C15 Mo$_2$Zr in Fd$\bar{3}$m, cubic was studied in PBE, where its electronic DOS in a window of about ±0.2 eV centered on the Fermi energy equals 0.545 states/eV per atom. merenskyite (palladium ditelluride) (pressure: 1 GPa) was studied in PBEsol (remark: without LO-TO splitting), where its highest phonon wavenumber at q = 0 (without LO–TO splitting) equals 187 cm^-1. NbRuN$_2$ in P$\bar{3}$m1, trigonal (fixed TaNbN$_2$ cell) was studied in PBEsol, where its nearest-neighbor distance averaged over all atoms equals 2.110 Å and its mean Ru-site bond distance (CN = 6) equals 2.230 Å. Cu3Au-type PdCu$_3$ was studied in PBE (remark: doubtful: it includes the strain energy of another functional's geometry), where its ΔH$_{mix}$ from the Fm$\bar{3}$m end members Pd and Cu equals -100.8 meV atom⁻¹. Within r²SCAN, alpha-tungsten carbide (+2.25% equibiaxial strain in (10$\bar{1}$0)) is found to have a min. optical phonon freq. at Γ (imag. as negative) of 500.2 cm^-1. Within GW (G₀W₀@PBEsol), zinc blende ZnS (uniaxial strain ε = -1.6% along [111]) is found to have a calculated minimum direct band gap of 3.326 eV. As measured, unstrained ZnS (cubic, F-43m) has a band gap of 3.68 eV (298 K). Within PBEsol, magnesium germanium nitride in P3m1, trigonal (+1.5% equibiaxial strain in (0001)) is found to have a K$_0$ of 125 GPa. zinc blende beryllium telluride (pressure: 0.5 GPa) was studied in HSEsol, where its calculated E$_g$ equals 2.53 eV. In the lab, BeTe (F-43m) at ambient pressure shows a band gap of 2.8 eV. Within PBEsol, cesium auride in Pm$\bar{3}$m, cubic (+1% equibiaxial strain in (001)) is found to have a K$_0$ of 15 GPa. Within PBEsol, Sb2AlP3 in I-4m2 is found to have an electronic DOS in a window of about ±0.2 eV centered on the Fermi energy of 0.265 states/eV per atom. Within LDA (VWN), fcc Ir in Fm-3m is found to have an electronic DOS in a window of about ±0.2 eV centered on the Fermi energy of 0.898 states/eV per atom, a mean Fermi velocity ⟨v$_F$⟩ of 8.025 10⁵ m/s, an intraband plasma frequency ω$_p$ (isotropic average) of 10.77 eV and a ρ × λ (directional average) of 3.659 10⁻¹⁶ Ω m². In experiments on Ir (Fm-3m), the product of resistivity and mean free path is 3.8 10⁻¹⁶ Ω m² (film, 295 K, by Fuchs' model, Fuchs-Sondheimer fit of resistivity against thickness). Within r²SCAN, hcp magnesium (pressure: 2 GPa) is found to have an intrinsic resistivity at 300 K of 3.9 μΩ-cm. Measurements on Mg (hcp, P63/mmc) at ambient pressure find a resistivity of 4.46 μΩ cm (293 K). Within PBEsol, rock salt titanium carbide in Fm$\bar{3}$m, cubic (pressure: 6 GPa) is found to have an a of 4.263 Å, a density of 5.135 g/cm^3, a nearest-neighbor distance averaged over all atoms of 2.131 Å, a shortest bond length from C to its first coordination sphere of 2.131 Å, a longest C bond length in the first coordination shell of 2.131 Å and a ΔV/V of -2.127 %. When TiC (Fm-3m) at ambient pressure is measured, a = 4.318 Å (298 K). When TiC (fcc, Fm-3m) at ambient pressure is measured, the density is 4.93 g/cm³. WTaSi in P3m1, trigonal was studied in PBEsol, where its heat of formation equals 0.18 eV atom⁻¹. TlBiTe2 in C2/m was studied in PBEsol, where its polycrystalline shear modulus in the Voigt-Reuss-Hill approximation equals 20.93 GPa, its VRH-averaged elastic modulus E equals 52.35 GPa, its highest zone-center phonon frequency of the computed cell equals 115.0 cm^-1, its Poisson's ratio (Voigt–Reuss–Hill average) equals 0.251, its isotropic aggregate V$_P$ equals 2.766 km s⁻¹ and its shear sound speed (polycrystalline) equals 1.596 km s⁻¹. AlRu$_2$Mo in Fm$\bar{3}$m, cubic was studied in PBEsol, where its density equals 9.727 g/cm^3, its nearest-neighbor distance averaged over all atoms equals 2.622 Å, its a equals 6.055 Å and its mean Mo-site bond distance (CN = 8) equals 2.622 Å. Within PBE, rhombohedral germanium telluride (+1.2% equibiaxial strain in (0001)) is found to have a strain energy of 1.984 meV atom⁻¹ and an average in-plane stress (σ$_{xx}$ + σ$_{yy}$)/2 (tensile > 0) of 1.032 GPa. InAl2PAs2 in I-4m2 (+1.5% biaxial strain in the (001) plane) was studied in PBEsol+D3(BJ), where its hole effective mass (harmonic mean over directions) equals 0.215 mₑ, its strain energy equals 3.108 meV atom⁻¹ and its average in-plane stress (σ$_{xx}$ + σ$_{yy}$)/2 (tensile > 0) equals 1.425 GPa. TiPbSe$_3$ in P4mm, tetragonal was studied in PBEsol, where its atomic volume equals 26.5 Å3/atom. NaNCO in R3m, rhombohedral (+2% (11$\bar{2}$0) biaxial strain, out-of-plane dimension fixed) was studied in PBEsol, where its strain energy equals 2.223 meV atom⁻¹ and its average in-plane stress (σ$_{xx}$ + σ$_{yy}$)/2 (tensile > 0) equals 1.455 GPa. rhombohedral yttrium oxyfluoride in R$\bar{3}$m, rhombohedral was studied in HSE06, where its calculated E$_g$ equals 6.74 eV. As measured, it has a band gap of 7.2 eV (powder). Within PBEsol, rock-salt MgSe in Fm-3m is found to have an atomic volume of 20.2 Å3/atom. NaMgAs in P4/nmm (+2% biaxial strain in the (001) plane) was studied in PBEsol, where its atomic volume equals 23.3 Å3/atom. When unstrained NaMgAs (P4/nmm) is measured, the volume is 23.26 Å³/atom (diffraction). Within SevenNet-0 (machine-learned potential), NbTa$_2$CN$_2$ in P3m1, trigonal is found to have an atomic volume of 11.3 Å3/atom. Within PBE, zinc-blende InP in F-43m is found to have a hole effective mass (harmonic mean over directions) of 0.094 mₑ. Experiment gives it a hole mass of 0.56 m_e (300 K). Within SevenNet-0 (machine-learned potential), AlCuIr in P3m1, trigonal is found to have a heat of formation of -0.29 eV atom⁻¹. Within EAM (force field), TiWCo6 in P-6m2 (remark: without LO-TO splitting) is found to have a highest phonon wavenumber at q = 0 (without LO–TO splitting) of 320 cm^-1. Ga$_2$Hf in P6/mmm, hexagonal was studied in PW91, where its atomic volume equals 17.6 Å3/atom. When Ga2Hf (I41/amd) is measured, the volume is 17.36 Å³/atom (diffraction). Within PBE, molybdenum in Im$\bar{3}$m, cubic (uniaxial strain ε = +2% along [111]) is found to have an electronic DOS in a window of about ±0.2 eV centered on the Fermi energy of 0.617 states/eV per atom, a mean Fermi velocity ⟨v$_F$⟩ of 8.081 10⁵ m/s, an intraband plasma frequency ω$_p$ (isotropic average) of 8.751 eV, a Drude ħω_p (ab-plane component) of 8.731 eV, a c-axis Drude plasma frequency of 8.790 eV and a ρ × λ (directional average) of 5.923 10⁻¹⁶ Ω m². In the lab, Mo (Im-3m) shows a product of resistivity and mean free path of 6.2 10⁻¹⁶ Ω m² (film, 295 K, by Fuchs' model, Fuchs-Sondheimer fit of resistivity against thickness). In the lab, unstrained Mo (Im-3m) shows a plasma energy of 7.46 eV (Drude fit by eye to infrared optical constants). Within r2SCAN+D3(BJ), Ga$_3$BP$_4$ in P$\bar{4}$3m, cubic is found to have a hole effective mass (harmonic mean over directions) of 0.306 mₑ and a ΔH$_{mix}$ relative to BP (F$\bar{4}$3m) and GaP (F$\bar{4}$3m) of 145.7 meV atom⁻¹. palladium in Fm$\bar{3}$m, cubic (uniaxial strain ε = +2.4% along [001]) was studied in PBEsol, where its density equals 12.10 g/cm^3, its nearest-neighbor distance averaged over all atoms equals 2.713 Å, its shortest bond length from Pd to its first coordination sphere equals 2.713 Å, its longest Pd bond length in the first coordination shell equals 2.760 Å and its average strain perpendicular to the loading direction equals -0.954 %. Experimentally, unstrained Pd (face-centered cubic, Fm-3m) has a density of 12.023 g/cm³ (293 K). Within PBEsol, rock salt strontium selenide (pressure: 2 GPa) is found to have a mean phonon thermal conductivity κ$_{ph}$ at a temperature of 300 K of 19.54 W/(m·K) and an isotropic average of the lattice thermal conductivity tensor at 300 K in the absence of isotopic disorder of 20.96 W/(m·K).